r²SCAN+D3(BJ) gives monoclinic CsRbTlInO4 (P2/m) a static k value of 13.0.

r²SCAN+D3(BJ) gives B2 MgLa a volume of 30.6 Å³/atom. In experiments on MgLa (Pm-3m), the volume is 31.29 Å³/atom (diffraction).